DFT results

Calculations on Sr2CuAg2 (C2/m) with r²SCAN yield an unscreened free-carrier plasma energy ħω_p of 3.63 eV, a smallest principal Drude plasma energy ħω_p of 3.30 eV, an energy of the lowest plasmon mode of 7.89 eV, a plasmonic quality factor −ε1/ε2 at 633 nm of 0.73, an absorptance averaged over the solar spectrum in the opaque limit of 36 % and a light transmittance τv of a 10 nm layer of 40 %.

Calculations on monoclinic Ca₂YAgSe₄ (P2/m) with r2SCAN+rVV10 shifted to the HSE06 gap yield a zero-frequency electronic refractive index of 2.48, an electronic contribution to the dielectric constant of 6.13, a n at 589 nm of 2.65, a long-wavelength birefringence of 0.045, an optical birefringence at 589 nm of 0.060 and a direct-transition absorption onset at α = 1 × 10⁴ cm⁻¹ of 2.85 eV.

With r2SCAN + SOC, we obtain for monoclinic AlNbO₄ a spin splitting of the valence band of 0.00 meV, a valence-band linear Rashba/Dresselhaus spin-splitting coefficient of 0.00 eV Å, a spin-orbit-induced spin splitting in the conduction band of 0.00 meV and a conduction band spin splitting parameter αc of 0.00 eV Å.

With r2SCAN+U, we obtain for monoclinic CsMnMo₂O₈ (C2/m) a cesium 5p occupation number per atom of 6.0, a barycentre of the filled part of the Cs 5p band referenced to the valence band edge Ev of -6.45 eV, a manganese 3d occupation number per atom of 4.8, a barycentre of the filled part of the Mn 3d band referenced to the valence band edge Ev of -3.52 eV, a molybdenum 4d occupation number per atom of 3.4 and a barycentre of the filled part of the Mo 4d band referenced to the valence band edge Ev of -4.37 eV.

Calculations on tetragonal CaAu₄Ga₂ (I4/mmm) with r²SCAN yield a Ga NQCC (absolute value) of 3.14 MHz and a highest-frequency Ga NQR line of 1.57 MHz.

Calculations on rhombohedral Bi₂MnGeS₆ (R3) with r²SCAN yield a density-of-states mass of conduction electrons of 2.4 m0, a conduction-band effective DOS at 300 K of 9.3e+19 per cm³, a gap to the next-higher conduction band in the same spin channel of 0.20 eV, a hole mass of 1.1 m0, a hole DOS effective mass of 2.1 m0 and a VB effective density of states at 300 K of 7.6e+19 per cm³.

With r²SCAN, we obtain for Cs2Te4O9 (I-42d) a volume per atom of 20 A^3/atom.

Calculations on hexagonal Ba₄In₅ (P6₃/mmc) with r²SCAN yield an In–In nearest-neighbor distance of 3.05 Å and a first-neighbor distance r(Ba–In) of 3.59 Å.

Calculations on monoclinic Tl₃PuSb₂Te₆ (C2/m) with r2SCAN+rVV10 yield a barycentre of the filled part of the Te 5p band referenced to the valence band edge Ev of -2.31 eV.

With HSE06, we obtain for Rb2(O2)Br (C2/m) a computed Eg (direct) of 2.77 eV.

With r²SCAN, we obtain for rhombohedral CaPd₄ZnAl₂ (R3̄m) a mean Bader charge on calcium atoms of 1.42 e, a mean Bader charge on palladium atoms of -1.29 e, a mean Bader charge on zinc atoms of 0.48 e and a mean Bader charge on aluminum atoms of 1.64 e.

With r2SCAN+rVV10, we obtain for Tl2TeO3 (P21/c) a volume per atom of 20 A^3/atom. In experiments on Tl2TeO3 (Pban), the volume is 20.17 Å³/atom (298 K, diffraction).

Calculations on tetragonal BaMg₂AgGa (I4mm) with r²SCAN yield a computed electronic band gap of 0.0 eV.

With r2SCAN+U+rVV10, we obtain for Cu5IrCl12 (C2/m) a local magnetic moment on Ir of 0.07 μB.

With r²SCAN, we obtain for K3TbSi2O7 (P63/mcm) an energy separation between the two highest valence bands of 0.00 eV.

With r²SCAN, we obtain for Fr2GaF5 (P4/mmm) a mean Bader charge on francium atoms of 0.94 e, a mean Bader charge on gallium atoms of 2.18 e and a mean Bader charge on fluorine atoms of -0.81 e.

With r²SCAN, we obtain for orthorhombic BaCa₂Ag₄ (Immm) an EFG Vzz (Ba) of 0.91 ×10²¹ V/m², an EFG asymmetry parameter η at the Ba site of 0.51, a Ba NQCC (absolute value) of 5.20 MHz, a highest-frequency Ba NQR line of 2.71 MHz, an EFG Vzz (Ca) of -0.40 ×10²¹ V/m² and an EFG asymmetry parameter η at the Ca site of 0.07.

Calculations on hexagonal Sc₆TcTl₂ (P6̄2m) with r²SCAN yield an imaginary part of the dielectric constant due to interband transitions at 0.5 eV of 69, an imaginary part of the dielectric constant due to interband transitions at 0.75 eV of 45, an imaginary part of the dielectric constant due to interband transitions at 1 eV of 32, an imaginary part of the dielectric constant due to interband transitions at 1.25 eV of 25, an imaginary part of the dielectric constant due to interband transitions at 1.5 eV of 20 and an imaginary part of the dielectric constant due to interband transitions at 2 eV of 11.

With r2SCAN+U+rVV10, we obtain for Cs3MgMn2Cl9 (R3m) a convex hull distance ΔE_hull of 2 meV/atom and a mass density of 3.47 g/cc.

With r2SCAN+U, we obtain for monoclinic Bi₂NiZrO₆ (P2₁/c) a Ni NQCC (absolute value) of 4.12 MHz, a highest-frequency Ni NQR line of 2.16 MHz, an EFG Vzz (Zr) of 1.71 ×10²¹ V/m², an EFG asymmetry parameter η at the Zr site of 0.85, a Zr NQCC (absolute value) of 7.27 MHz and a highest-frequency Zr NQR line of 1.97 MHz.

Calculations on trigonal Ba₂Pd₄InSn (P3̄m1) with r²SCAN yield a PDOS(EF) of barium 5d orbitals per eV per atom of Ba of 0.38, a PDOS(EF) of palladium 4d orbitals per eV per atom of Pd of 0.23, a PDOS(EF) of indium 5s orbitals per eV per atom of In of 0.055, a PDOS(EF) of indium 5p orbitals per eV per atom of In of 0.55, a PDOS(EF) of tin 5s orbitals per eV per atom of Sn of 0.033 and a PDOS(EF) of tin 5p orbitals per eV per atom of Sn of 0.77.

Calculations on rhombohedral K₄LiPa₃Te₈ (R3̄m) with r2SCAN+rVV10 yield a total DOS at the Fermi energy calculated with SOC of 0.57 per eV per atom.

Calculations on C6H16Cl6HfN2S2 (P21/c) with HSE06 yield a computed electronic band gap of 5.0 eV.

With r2SCAN+rVV10 shifted to the HSE06 gap, we obtain for triclinic BaAu₂SnSe₃S (P1) a computed absorption edge offset above Eg of 0.90 eV, a direct-transition absorption onset at α = 10 × 10⁴ cm⁻¹ of 2.49 eV, a coefficient of direct absorption for 589 nm light of 0.55 per μm and a photovoltaic efficiency limit of a 0.5 μm film from direct optical transitions of 12.9 %.